First-principles data

In experiments on In0.5Al0.5N (alloy, wurtzite, P63mc), the optical gap is 2.56 eV (film, sputtered on sapphire, degenerate n-type 10^20-10^21 cm-3, Burstein-Moss shifted). revPBE predicts that trigonal ordered In<sub>0.5</sub>Al<sub>0.5</sub>N (P3m1) (+1.5% (0001) biaxial strain) has a calculated electronic band gap of 1.0 eV. DFT (r2SCAN) gives rhombohedral Ti<sub>3</sub>W (R-3m) a density ρ of 8.272 g cm⁻³, a mean NN distance of 2.766 Å, a length of lattice vector a of 9.072 Å, a c of 2.766 Å and a mean bond length between the Ti site and its 8 nearest neighbours of 2.774 Å. Experiment gives CdI2 (P3m1) a volume of 35.47 Å³/atom (diffraction). PET-MAD-S 1.6+D3(BJ) (machine-learned potential) gives 4H-CdI2 (P63mc) a mean atomic volume of 36 Å³/atom. GFN1-xTB (tight binding) predicts that orthorhombic ordered Si<sub>0.5</sub>Ge<sub>0.5</sub> (Imm2) (+1.6% strain applied along the [100] axis) has a total energy per atom referenced to zero strain of 1.897 meV per atom and a σ (uniaxial, tension positive) of 1.614 GPa.